| Compound | Symmetry | Case | observed | Method | Remark | Result |
|---|---|---|---|---|---|---|
| tetragonal ZnV2O4 | - | pressurized to 6 GPa | ZnV2O4 (I41/amd) at ambient pressure: ordered moment = 0.65 μB (for V, 1.8 K, neutron powder diffraction) | BEEF-vdW | - | density of states within about 0.4 eV of the Fermi level 0.567 states/eV per atom; largest spin moment on one atom 1.591 μB |
| Mg4RhPdGe2 | P-6m2, #187 | - | - | PET-OMat-S (machine-learned potential) | without LO-TO splitting | top optical phonon 303 cm⁻¹ |
| C24H15NF6O8S8 | P-1, #2 | - | - | r2SCAN+D3(BJ) | doubtful: the cell isn't fully relaxed; without LO-TO splitting | top optical phonon 3235 cm⁻¹ |
| LuNi4Ga2Al | R-3m | - | - | SevenNet-0 (machine-learned potential) | - | elastic constant C44 23.54 GPa; Poisson's ratio (Hill average) 0.397; longitudinal speed of sound in a polycrystal 4.135 km/s; transverse speed of sound in a polycrystal 1.707 km/s; elastic Debye temperature 237.9 K |
| Au4Zn5 | I4/mmm, #139 | - | - | PET-OMat-S (machine-learned potential) | - | volume 16.2 Å³ per atom |
| BiZnPTe | R-3m | - | - | r2SCAN+D3(BJ) | - | energy of formation -0.16 eV per atom |
| HfZr2Pd4As4 | Pm, #6 | uniaxially strained by +2.25% along [001], zero transverse strain | - | r2SCAN | - | energy relative to the unstrained cell 6.376 meV/atom; uniaxial stress, positive in tension 4.894 GPa |
| AuCuIn | P-6m2, #187 | - | - | PBEsol | - | density of states within about 0.4 eV of the Fermi level 0.247 states/eV per atom |